DFT results

Within GGA-PBE, double perovskite strontium copper tungstate is found to have a largest local magnetic moment (spin contribution) of 0.585 Bohr magnetons. Experiment gives it an ordered moment of 0.57 μB (for Cu, 3 K, high-flux neutron powder diffraction).
a (11-20)-oriented MnCdS2 surface (R3m, No. 160) (8.2 Å thick layer) was studied in GGA-PBE (remark: not the ground state), where its largest local magnetic moment (spin contribution) equals 4.295 Bohr magnetons.
NiBrI (R3m) was studied in DFT-LDA, where its largest local magnetic moment (spin contribution) equals 1.203 Bohr magnetons.
Within HSE06 hybrid DFT, the Sr_K defect in potassium palladium(II) chloride (P4/mmm, No. 123) (doped at 1 in 8, biaxially strained by +0.75% in the (001) plane) is found to have a largest local magnetic moment (spin contribution) of 0.185 Bohr magnetons.
Within DFT-LDA, TiZrCl6 (P-31m, No. 162) is found to have a largest local magnetic moment (spin contribution) of 0.580 Bohr magnetons.
The Vac_N⁰ defect (site 2 of 8) in Ge3Si3N8 (Pm, No. 6) (28-atom supercell) was studied in GGA-PBEsol, where its largest local magnetic moment (spin contribution) equals 0.324 Bohr magnetons.
Within GGA-PBEsol, a neutral Te vacancy (next to 3 Mn and 1 Zn) in MnZnTe2 (R3m) (28-atom cell) (remark: not the ground state) is found to have a largest local magnetic moment (spin contribution) of 4.308 Bohr magnetons.
GeTi2VO8 (Cmm2, No. 35) was studied in mBJ, where its largest local magnetic moment (spin contribution) equals 0.879 Bohr magnetons.
A sheet of Cr2SeTe (P4mm) (3 layers) was studied in GGA-PBE, where its largest local magnetic moment (spin contribution) equals 0.316 Bohr magnetons.
Within HSE06 hybrid DFT, VTaTi2O8 (P1, No. 1) is found to have a largest local magnetic moment (spin contribution) of 1.503 Bohr magnetons.
Within B3LYP, the Vac_In⁰ defect in indium(III) antimonide (P3m1, No. 156) (36-atom supercell) is found to have a largest local magnetic moment (spin contribution) of 0.085 Bohr magnetons.
Within GGA-PBE, a free-standing 2D crystal of Cr2BrCl5 is found to have a largest local magnetic moment (spin contribution) of 2.702 Bohr magnetons.
EuY2Se4 (I-42d) was studied in GGA-PBE, where its largest local magnetic moment (spin contribution) equals 6.750 Bohr magnetons.
chromium difluoride (P21/c, No. 14) was studied in GGA-PBEsol, where its largest local magnetic moment (spin contribution) equals 3.027 Bohr magnetons. In the lab, it shows an ordered moment of 3.96 μB (for Cr, 4.2 K).
Within GGA-PBEsol, the Cd_i⁰ defect in Cd3S2Se (P3m1, No. 156) (24-atom supercell) is found to have a largest local magnetic moment (spin contribution) of 0.003 Bohr magnetons.
Within GGA-PBEsol, B20 manganese monogermanide is found to have a largest local magnetic moment (spin contribution) of 2.072 Bohr magnetons. As measured, MnGe (P213) has an ordered moment of 1.83 μB (B20 cubic, for Mn, 10 K, neutron powder diffraction).
Within r2SCAN meta-GGA, titanium(III) bromide (R-3, No. 148) is found to have a largest local magnetic moment (spin contribution) of 0.848 Bohr magnetons.
Within r2SCAN meta-GGA, W2CuNa2O8 (P-1, No. 2) is found to have a largest local magnetic moment (spin contribution) of 0.673 Bohr magnetons.
Within r2SCAN meta-GGA, a free-standing 2D crystal of VTa2S6 is found to have a largest local magnetic moment (spin contribution) of 1.399 Bohr magnetons.
FeGa3O6 (R3, No. 146) was studied in PBE+U, where its largest local magnetic moment (spin contribution) equals 4.201 Bohr magnetons.
Ru4EuP12 (Im-3, No. 204) was studied in DFT-LDA, where its largest local magnetic moment (spin contribution) equals 6.564 Bohr magnetons.
wolframite nickel(II) tungstate was studied in PBEsol+U (remark: not the ground state), where its largest local magnetic moment (spin contribution) equals 1.695 Bohr magnetons. In experiments on it, the ordered moment is 2.25 μB (single crystal, for Ni, single-crystal neutron diffraction).
Within DFT-LDA, a (0001)-oriented ilmenite nickel titanium oxide surface (13.6 Å thick layer) is found to have a largest local magnetic moment (spin contribution) of 1.374 Bohr magnetons.
a (1 0 0)-oriented copper(II) metavanadate surface (P-1, No. 2) (3.5 Å thick layer) was studied in GGA-PBEsol, where its largest local magnetic moment (spin contribution) equals 0.545 Bohr magnetons.